Computed values

According to r²SCAN, Sn4PtIrSr2 in Amm2 has a volume of 24.8 Å³ per atom.

According to PET-OMat-S (machine-learned potential), Zn6Cd2Se5STe2 in Cm has a volume of 26.1 Å³ per atom.

At the r²SCAN level, ZrScP2 in P4/mmm shows a volume of 18.6 Å³ per atom.

According to HSE, Hg2OS in I-42d has a volume of 21.5 Å³ per atom.

According to LDA, ZrTe2 in C2/m has a volume of 25.6 Å³ per atom.

According to r2SCAN+D3(BJ), V6TeSe3 in Amm2 has a volume of 17.0 Å³ per atom.

According to GGA-PBEsol, Ga4Pd4La3 in Immm has a volume of 20.7 Å³ per atom.

At the rev-vdW-DF2 level, A15 V3Si shows a volume of 12.9 Å³ per atom. Experimentally, V3Si (Pm-3n) has a volume of 13.03 Å³/atom (diffraction).